Calculations on tetragonal ordered Ge0.125Si0.875C [P-4m2, No. 115] with GFN1-xTB (tight binding) yield a volume of 11.4 Å³/atom.
Calculations on trigonal WReS3Se [P3m1, No. 156] with r2SCAN+D3(BJ) yield a volume of 18.3 Å³/atom.
With r²SCAN, we obtain for rhombohedral In6GaAlP8 [R3m, No. 160] a volume of 24.4 Å³/atom.
With GGA-PBEsol, we obtain for GaP [I4/m] (at 1 GPa) a lattice constant a of 8.789 Å, a lattice constant c of 3.632 Å, a density of 4.768 g/cm³, a mean distance to the nearest neighbour of 2.374 Å and a mean distance from the Ga site to its 9 nearest neighbours of 2.900 Å. As measured, GaP (F-43m) at ambient pressure has a density of 4.13 g/cm³ (theoretical density).
With HSE, we obtain for Na2LiSbS4 [P-42m] a calculated band gap of 3.96 eV.
With r²SCAN, we obtain for orthorhombic ordered CdS0.75Se0.25 [Pmm2, No. 25] (remark: doubtful: two programs disagree under PBEsol) a long-wavelength refractive index (mean over directions) of 2.400. When CdS0.75Se0.25 (alloy, P63mc) is measured, the refractive index is 2.32 (film, transmission).
With r²SCAN, we obtain for monoclinic ordered Sn0.4Si0.1Ge0.5 [Cm, No. 8] a volume of 27.1 Å³/atom.
Calculations on hexagonal NaAlPH [P63mc, No. 186] (pressure: 7.5 GPa) with AK13 yield a mean electronic relative permittivity of 4.617, a long-wavelength refractive index (mean over directions) of 2.149 and a birefringence (extraordinary less ordinary index) of -0.402.
Calculations on Mg2Y3Sc [P4/mmm] (+1.5% uniaxial strain along [100]) with PET-OMAD-S (machine-learned potential) yield a volume of 26.9 Å³/atom.
Calculations on tetragonal ZrTiPd [P4/nmm, No. 129] ((001) plane strained biaxially by +1.6%) with MACE-MPA-0 (machine-learned potential) yield a volume of 18.3 Å³/atom.
With r²SCAN, we obtain for tetragonal Cu2MgO4 [I41/amd, No. 141] (remark: without LO-TO splitting) a highest zone-center phonon frequency of 708 cm-1.
Calculations on monoclinic ordered In0.5Ga0.5As [Cm, No. 8] (in the InGaSb2 lattice) with MACE-MPA-0 (machine-learned potential) (remark: without LO-TO splitting) yield a highest zone-center phonon frequency of 173 cm-1.